## Sr3RuMn2O9 [P63/mmc]
DFT (r2SCAN) results
maximum local spin moment: 3.140 μB

## Ga4PAs3 [Cm]
PBE+D3(BJ) results
atomic volume: 22 Å^3/atom

## ScGe2SbSe5 [P3m1]
DFT (LDA) results
harmonic average of the effective mass of holes over crystal directions: 0.740 mₑ

## PdPb4 [Ccce], uniaxially strained by -1% along [010]
DFT (PBEsol) results
stress along the uniaxial loading direction (positive for tension): -0.273 GPa

## Si2CGe [R3m], +1% biaxial strain in the (0001) plane
DFT (PBE) results
N(E) within ~0.2 eV of EF: 0.192 states/eV per atom
average of the two in-plane principal stresses (tension taken as positive): 1.548 GPa

## SnO2 [P3121]
DFT (PBE) results
theoretical density: 4.520 g/cm^3
mean nearest-neighbour (NN) spacing: 1.968 Å
cell parameter a: 5.482 Å
cell parameter along the c axis: 6.383 Å
closest interatomic contact involving tin: 1.968 Å
experiment: SnO2 (tetragonal, P42/mnm): density 7 g/cm³

## AlAsO4 [P3221]
HSE06@PBE results
theoretical energy band gap: 6.0 eV

## ordered Mg0.5Hg0.5Se [R3m], (10-10) plane strained biaxially by +1%
HSE06@PBE results
theoretical energy band gap: 1.1 eV

## ordered Hf0.5Zr0.5O2 [Cmmm], uniaxially strained by -1.6% along [001]
DFT (PBEsol) results
static dielectric constant: 29
experiment: Hf0.5Zr0.5O2 (orthorhombic Pca2_1 (ferroelectric), Pca21): static permittivity 32 (film, 10 nm, 300 K, capacitance-electric field measurement)

## Mo2SeS3, sheet, +2.4% uniaxial strain along a shortest lattice vector
DFT (LDA) results
remark: doubtful
harmonic average of the effective mass of holes over crystal directions: 3.680 mₑ

## SrBrI, 2D slab
HSE06@PBE results
remark: doubtful
ionization potential (IP): 7.3 eV

## Ge2C3 [R-3m]
HSEsol results
theoretical energy band gap: 1.1 eV

## MgCd2ZnO4 [Pm]
GW (G0W0@PBE) results
theoretical energy band gap: 1.3 eV

## YScTa2O8 [P2], uniaxially strained by -0.75% along [100]
DFT (LDA) results
maximum first-shell Y–neighbour separation r_max: 2.311 Å
average lateral strain: 0.669 %

## zinc-blende AlAs, uniaxially strained by +0.75% along [111]
r²SCAN+D3(BJ) results
theoretical energy band gap: 1.8 eV
experiment: unstrained AlAs (F-43m): band gap 2.16 eV

## PbGe9 [Imm2]
PET-OMat-S (machine-learned potential) results
bulk modulus B0: 51 GPa

## K6ZnSe4 [P63mc]
DFT (PBE) results
harmonic average of the effective mass of holes over crystal directions: 1.061 mₑ

## WMoS4 [P-6m2], +2% biaxial strain in the (0001) plane, other dimensions held
hybrid DFT (HSE06) results
theoretical energy band gap: 1.0 eV
experiment: unstrained WMoS4 (alloy, P63/mmc): band gap 1.4 eV (photoluminescence at ambient conditions)

## ordered Hf0.75Zr0.25C [P4/mmm]
PET-MAD-S 1.6 (machine-learned potential) results
remark: without LO-TO splitting
maximum zone-center phonon frequency (no LO-TO splitting): 602 1/cm

## Zr4Al3 [P6/mmm], (0001) plane strained biaxially by -1.2%
DFT (r2SCAN) results
N(E) within ~0.2 eV of EF: 0.477 states/eV per atom
E(ε) − E(0): 4.469 meV/atom
average of the two in-plane principal stresses (tension taken as positive): -3.040 GPa

## InGaAlN3 [P3m1]
DFT (LDA) results
relative permittivity εr (electronic contribution, averaged over directions): 8.126
polarization-averaged long-wavelength refractive index: 2.851

## MoReS4, 2D slab, +1.6% equibiaxial in-plane strain
DFT (PBE) results
mean nearest-neighbour (NN) spacing: 2.397 Å
distance between the outermost atomic planes: 3.177 Å
shortest center-to-vertex distance in the Mo coordination polyhedron: 2.405 Å
maximum first-shell Mo–neighbour separation r_max: 2.472 Å

## ordered Ge0.25Si0.75 [P21/m]
optB88-vdW results
lowest optical phonon frequency at Γ (imaginary shown as negative): 67.81 1/cm

## Ca3WO6 [R-3], +1% biaxial strain in the (0001) plane
DFT (r2SCAN) results
theoretical energy band gap: 3.7 eV
experiment: unstrained Ca3WO6 (P21/c): band gap 3.6 eV (powder, diffuse reflectance)

## LiMg7 [P-6m2], +1% biaxial strain in (0001), no Poisson relaxation
MEAM (force field) results
E(ε) − E(0): 1.084 meV/atom
average of the two in-plane principal stresses (tension taken as positive): 0.743 GPa

## HfZrN2F2 [P-4m2], uniaxially strained by +3% along [110]
DFT (PBEsol) results
atomic volume: 11 Å^3/atom

## ordered AlP0.375As0.625 [Pm], uniaxially strained by -1.2% along [001]
HSE06@PBE results
theoretical Eg^dir: 2.061 eV

## γ-Ge3N4 [Fd-3m]
SevenNet-0 (machine-learned potential) results
atomic volume: 10 Å^3/atom

## YCuTe2 [P3m1], +1.2% biaxial strain in the (10-10) plane
PET-MAD-S 1.6+D3(BJ) (machine-learned potential) results
lowest optical phonon frequency at Γ (imaginary shown as negative): 71.60 1/cm

## CdGa2S4 [Fd-3m], -1.2% uniaxial strain along [001]
DFT (PBEsol) results
theoretical Eg^dir: 1.600 eV
experiment: unstrained CdGa2S4 (thiogallate, I-4): smallest direct gap 3.25 eV (300 K, forbidden transition, optical)

## ordered Mg0.25Cd0.75Te [Cm], (010) plane strained biaxially by +2.4%
PET-OMat-S (machine-learned potential) results
E(ε) − E(0): 6.938 meV/atom
average of the two in-plane principal stresses (tension taken as positive): 1.295 GPa

## NaLiTa2O6 [R32]
MACE-MPA-0 (machine-learned potential) results
shear modulus (VRH average): 85.79 GPa
Hill-averaged Young's modulus: 213.8 GPa
c11: 264.4 GPa
c12: 56.00 GPa
c13: 92.31 GPa
c33: 256.1 GPa